We ran PBEsol+SOC on UFe2Ge2 in I4/mmm (+1% uniaxial strain along [001]) and found that its density of states within about 0.2 eV of the Fermi level is 1.221 states/eV per atom, its largest spin moment on one atom is 1.185 μB and its largest orbital moment on one atom, in size is 1.664 μB.
When monoclinic Ta3ZrC4 in C2/m, no. 12 (-0.8% uniaxial strain along [100]) is calculated with DFT (r2SCAN), the density of states within about 0.2 eV of the Fermi level is 0.284 states/eV per atom, the energy relative to the unstrained cell is 1.139 meV/atom and the uniaxial stress, positive in tension is -3.774 GPa.
When CuCrTe2 in R-3m (at 4 GPa) is calculated with SevenNet-0 (machine-learned potential), the volume is 24.0 Å³/atom.
When monoclinic Al5N2As2Sb in Cm, no. 8 is calculated with WC (remark: doubtful: it includes the strain energy of another functional's geometry), the formation energy is -0.54 eV/atom.
When trigonal Ti2Re2S3Te5 in P3m1, no. 156 is calculated with DFT (r2SCAN), the density of states within about 0.4 eV of the Fermi level is 0.612 states/eV per atom.
When monoclinic SnMo2Hf in P21/m, no. 11 (on the lattice of HfNb2Sn) is calculated with DFT-PBEsol, the mean distance to the nearest neighbour is 2.815 Å and the mean distance from the Mo site to its 14 nearest neighbours is 3.063 Å.
We ran DFT-PBEsol on Co3Ni2Cu2 in R3m (at 9 GPa) and found that its density of states within about 0.2 eV of the Fermi level is 0.885 states/eV per atom, its spin polarisation near the Fermi level is -62.83 % and its largest spin moment on one atom is 1.579 μB.
When coronene (C24H12) is calculated with r²SCAN+D3(BJ), the volume is 9.4 Å³/atom. As measured, it has a volume of 9.92 Å³/atom (diffraction).
We ran PET-MAD-S 1.6 (machine-learned potential) on monoclinic Ga2In3Sb5 in C2/m, no. 12 and found that its lowest optical phonon at the zone centre (negative if imaginary) is 47.63 cm⁻¹.
We ran DFT-PBEsol on tetragonal Ta2BaK2O7 in I4/mmm, no. 139 and found that its static dielectric constant is 40.1.
We ran PBEsol+U on Cs2BaZn2S4 in C2/m and found that its electron effective mass is 0.30 m_e.
We ran HLE17 on rhombohedral As2S2Se in R3m, no. 160 (-0.5% biaxial strain in the (0001) plane) and found that its theoretical smallest direct gap is 1.215 eV.
When rhombohedral BiAg2KCl6 in R-3, no. 148 is calculated with WC, the electron effective mass is 0.96 m_e.
We ran MACE-MPA-0 (machine-learned potential) on Hf5Au3 in P4/mmm and found that its volume is 20.2 Å³/atom.
We ran hybrid DFT (HSE06) on Ba4CaO5 in I4/m and found that its theoretical smallest direct gap is 3.521 eV and its hole mass (harmonic mean over directions) is 0.914 m_e.
We ran MS-B86bl on trigonal In3As2Sb in P-3m1, no. 164 and found that its density of states within about 0.2 eV of the Fermi level is 0.473 states/eV per atom.